Simulation summary

DFT-HSE06 predicts that the titanium niobium germanide Ti2NbGe6 in C222 has a V/N of 16 Å3/atom. DFT-PBEsol gives the Ti-Cr compound Ti2Cr in Cmcm (uniaxially strained by -1.2% along [010]) a V/N of 15 Å3/atom. DFT-PBEsol predicts that In4SiGe3P4 in Cm has a V/N of 24 Å3/atom. PBEsol+D3 gives beryllium monosulfide (BeS) in P4/nmm a V/N of 15 Å3/atom. DFT-PBEsol predicts that the zirconium platinum silicide Zr2PtSi2 in P4/mbm has a V/N of 17 Å3/atom. MACE-MPA-0 (machine-learned potential) gives stannite Cu2CdGeTe4 a V/N of 30 Å3/atom. DFT-r2SCAN gives the silver copper gallium oxide AgCuGa2O4 in P-6m2 a V/N of 11 Å3/atom. DFT (LDA) gives PbAs2Te4 in R-3m a V/N of 28 Å3/atom. r2SCAN+rVV10 predicts that the Ir-Cu-Al compound IrCu2Al in F-43m has a V/N of 13 Å3/atom. r2SCAN+SOC gives Cs2AgTlCl5F in I4mm a V/N of 28 Å3/atom. DFT (LDA) predicts that CsRb2MgBr5 in Immm has a V/N of 34 Å3/atom. DFT (LDA) predicts that the magnesium indium niobium oxide Mg4InNbO8 in F-43m has a V/N of 11 Å3/atom. MACE-MPA-0 (machine-learned potential) gives ZrSi3CGe3 in R3m a V/N of 20 Å3/atom. DFT (LDA) gives Cu2SiSe3 in Imm2 a V/N of 20 Å3/atom. DFT-PBEsol predicts that the potassium tin hydride K2SnH6 in P-3m1 has a V/N of 14 Å3/atom. DFT (LDA) predicts that CsSrH2F in P4/mmm has a V/N of 21 Å3/atom. EAM (force field) predicts that the Al-W-Mo compound Al3W2Mo in P2/m has a V/N of 17 Å3/atom. GFN1-xTB (tight binding) gives alpha-Sn in Fd-3m a V/N of 34 Å3/atom. In experiments on it, the volume is 34.19 Å³/atom (diffraction). DFT-r2SCAN gives Mo2Ru2CN in Pm a V/N of 12 Å3/atom. DFT-PBEsol predicts that Ga4AlP2Bi2Sb in Cm has a V/N of 26 Å3/atom. PET-OMAD-S (machine-learned potential) predicts that the Ca-Cd-Ru-Zn compound CaCd3Ru2Zn6 in R3m has a V/N of 16 Å3/atom. PET-OMat-S (machine-learned potential) gives the Rh-Cu-Pb compound Rh2CuPb in Fm-3m a V/N of 16 Å3/atom. MACE-MPA-0 (machine-learned potential) gives the silver indium aluminum selenide Ag3InAl2Se6 in I-4 a V/N of 27 Å3/atom. PET-OMAD-S (machine-learned potential) predicts that alpha-silver gallate in R-3m (ε_biax = -3% in the (0001) plane) has a V/N of 11 Å3/atom. In experiments on unstrained AgGaO2 (Pna21), the volume is 13.59 Å³/atom (293 K, diffraction). DFT (LDA) predicts that K2NaIrH6 in Fm-3m has a V/N of 12 Å3/atom. DFT-HSE06 gives the Li-Hf-Zn-In compound Li4Hf2ZnIn5 in I4/mmm a V/N of 19 Å3/atom. MS0 predicts that Be2Zn2STe3 in P-4m2 has a V/N of 23 Å3/atom. DFT-PBEsol gives the tantalum niobium tungsten oxide Ta2NbWO6 in R3 a V/N of 11 Å3/atom. PET-MAD-S 1.6 (machine-learned potential) gives the Au-Ag-Zn compound Au2AgZn in P4mm (remark: doubtful: it relaxed to a cell whose proportions differ from the given one's by over 8%) a V/N of 17 Å3/atom. DFT-HSE06 gives the Na-Ni compound Na2Ni3 in C2/m (remark: doubtful) a V/N of 18 Å3/atom. DFT-PBEsol gives Mo2Si3C5 in R3m (uniaxially strained by -0.5% along [0001]) a V/N of 11 Å3/atom. r2SCAN+D3(BJ)-ATM gives rhombohedral silver fulminate (AgNCO) a V/N of 16 Å3/atom. As measured, it has a volume of 16.27 Å³/atom (diffraction).